Simulation summary

formula  symmetry  system  method  remark  result  measured
B2 AlCo  Pm-3m  -  AM05  -  spin magnetic moment μS on the cobalt atom 0.00 Bohr magnetons  -
MAX-phase GaTi₂N  -  -  revPBE+D3  -  cell parameter a 2.956 Å; c-axis length 13.117 Å  a = 3.003 Å (hexagonal)
skutterudite Os₄CeP₁₂  -  -  r2SCAN+rVV10  -  V/N 15.5 Å3/atom  -
Ba(IO₃)₂·H₂O  C2/c  -  B3LYP  -  heat of formation -1.01 eV per atom  formation enthalpy = -1322 kJ/mol for BaH2I2O7 (compiled standard thermodynamic table)
LiAlSi2O6  C2/c  -  HSEsol  -  elastic modulus C33 287 GPa; elastic modulus C44 103 GPa; elastic modulus C66 87.3 GPa  -
corundum-type V2O3  R-3c  -  DFT (r2SCAN)  -  cell parameter a 4.958 Å; c-axis length 13.960 Å  a = 4.952, c = 14.005 Å (corundum, 298 K)
brownmillerite Co₂Sr₂O₅  Ima2  -  PET-OMat, Reuss's bound at 300 K, on a structure that the potential relaxed and DFT didn't  -  K0 92 GPa  -
KBiSe2  R-3m  -  r2SCAN+rVV10  -  energy required to separate the solid into free neutral atoms 3.15 eV per atom  -
beta-brass (ZnCu)  -  -  revTPSS  -  isotropic shear modulus 41.9 GPa; aggregate Young's modulus 115 GPa; Poisson's ratio (polycrystalline average) 0.368; elastic modulus C11 155 GPa; elastic modulus C12 140 GPa; elastic modulus C13 140 GPa  shear modulus = 36.9 GPa (298 K, Hill average of single-crystal elastic constants, ultrasonic), Poisson's ratio = 0.356 (298 K, adiabatic, Hill average of single-crystal elastic constants, ultrasonic), C11 = 127.9 GPa (beta-brass, single crystal, 298 K, ultrasonic pulsing), C12 = 109.7 GPa (single crystal); ZnCu (bcc): Young's modulus = 98.067 GPa (polycrystal)
Co₂ZnO₄  Fd-3m  using the r2SCAN+U-optimized structure  mTASK  -  calculated direct gap Eg^dir 2.05 eV  Co2ZnO4 (Fd-3m): optical gap = 2.26 eV (film, optical transmission)
alpha-CsCl  Pm-3m  -  MS2  -  heat of formation -2.10 eV per atom  formation enthalpy = -442.9 kJ/mol (compiled standard enthalpy)
B1 KBr  -  -  hybrid DFT (HSE06)  -  highest phonon frequency as q → 0 including the nonanalytic term 156 cm^-1; wavenumber of the LO mode at the zone centre 156 cm^-1  zone-centre LO phonon = 167 cm⁻¹ (NaCl structure, 90 K, inelastic neutron scattering)
rhombohedral CsGeI₃  -  -  DFT-PBEsol  -  cell parameter a 8.257 Å; c-axis length 10.292 Å  a = 8.358, c = 10.61 Å (293 K, diffraction)
cubic BAs  F-43m  -  r2SCAN0  -  isotropic shear modulus 146 GPa; aggregate Young's modulus 331 GPa; Poisson's ratio (polycrystalline average) 0.134; elastic modulus C11 309 GPa; elastic modulus C12 71.7 GPa; elastic modulus C13 71.7 GPa  shear modulus = 128 GPa (zinc blende, single crystal, from measured elastic constants), Young's modulus = 388 GPa (cubic, single crystal), Poisson's ratio = 0.22 (cubic), C11 = 285 GPa (zinc blende, single crystal, surface acoustic waves and picosecond ultrasonics), C12 = 76 GPa (single crystal, 295 K, picosecond interferometry)
GaPd₂  Pnma  -  DFT (LDA)  -  V/N 13.9 Å3/atom  volume = 14.54 Å³/atom (diffraction)
Bi₂SrO₆  P-31m  geometry optimized with r2SCAN  QSGW with the vertex  -  calculated VBM–CBM gap 3.70 eV  band gap = 1.93 eV (PbSb2O6 type)
double perovskite WNiBa₂O₆  -  -  HSEsol  -  spin magnetic moment μS on the nickel atom 1.73 Bohr magnetons  ordered moment = 2.3 μB (perovskite, for Ni, neutron diffraction)
Cu2O(SO4)  C2/m  -  DFT (r2SCAN)  -  energy required to separate the solid into free neutral atoms 4.18 eV per atom  -
α-Tb  -  -  PET-OMat, Reuss's bound at 300 K, on a structure that the potential relaxed and DFT didn't  -  K0 33 GPa  bulk modulus = 38.7 GPa (α, close-packed hexagonal, 300 K)
spinel CoCr2O4  Fd-3m  -  B3LYP  -  heat of formation -2.30 eV per atom  formation enthalpy = -342.1 kcal/mol (298 K)
zinc-blende CdTe  -  structure from r2SCAN with the rVV10 vdW correction  an optimally tuned hybrid with spin-orbit coupling  -  calculated VBM–CBM gap 1.61 eV  band gap = 1.44 eV (β, 300 K)
defect chalcopyrite In₂HgSe₄  -  -  HSE06, corrected for spin-orbit coupling  -  heat of formation -0.59 eV per atom  -
alpha-Ca  -  -  HSEsol  -  K0 17 GPa  bulk modulus = 18.263 GPa (298 K, isothermal)
α-MoSi₂  -  -  LAK  -  heat of formation -0.39 eV per atom  formation enthalpy = -31 kcal/mol, or -0.448 eV/atom (298 K)
cubic perovskite CaCsCl₃  Pm-3m  -  HSEsol  -  V/N 30.8 Å3/atom  -
monoclinic CrPbO₄  -  -  vdW-DF3-opt2  -  isotropic shear modulus 21.8 GPa; aggregate Young's modulus 57.3 GPa; Poisson's ratio (polycrystalline average) 0.313; elastic modulus C11 111 GPa; elastic modulus C12 23.2 GPa; elastic modulus C13 31.9 GPa  -
cubic CaF₂  -  -  hybrid DFT (HSE06)  -  calculated direct gap Eg^dir 9.61 eV  smallest direct gap = 12.1 eV (far-UV reflectance)
double perovskite Cs2NaFeCl6  Fm-3m  -  hybrid DFT (HSE06)  -  highest phonon frequency as q → 0 including the nonanalytic term 292 cm^-1  -
NiPS₃  C2/m  -  r2SCANh  in its own antiferromagnetic order  magnetization M 0.00 μ_B/atom  -
full-Heusler SnTiNi₂  -  -  OFR2  -  V/N 13.8 Å3/atom  volume = 14.11 Å³/atom (diffraction)
BaNiF4  Cmc21  -  revPBE  -  low-frequency dielectric constant 13.6  -
Ga2Sn2S5  Pna21  -  vdW-DF-cx  -  cell parameter a 12.302 Å; lattice parameter b 6.184 Å; c-axis length 10.845 Å  a = 12.41, b = 6.22, c = 10.88 Å (diffraction, on the paper's own axes)